Simulation summary

1. CrSnO4 (space group P213): DFT-HSE06 V/N 15.5 Å³/atom
2. CaAuZn2Si (space group I4mm), -2.4% [100] uniaxial strain: HISS V/N 18.7 Å³/atom
3. TaWB2 (space group C2): DFT-PBEsol V/N 10.7 Å³/atom
4. PtAu5 (space group Cmmm), ε_biax = -2.4% in the (100) plane: EAM (force field) V/N 17.4 Å³/atom
5. LiTcF6 (space group Fm-3m): rSCAN V/N 14.1 Å³/atom
6. 4H-GaSe, -1% [11-20] uniaxial strain: CHGNet 0.3.0+D3(BJ) (machine-learned potential) V/N 23.8 Å³/atom; vs observed: unstrained GaSe (P63mc): volume 24.41 Å³/atom (diffraction)
7. Mo2AlC (space group R-3m): r2SCAN+SOC V/N 13.4 Å³/atom
8. Hf2VMoGa2 (space group P-4m2): HISS V/N 16.9 Å³/atom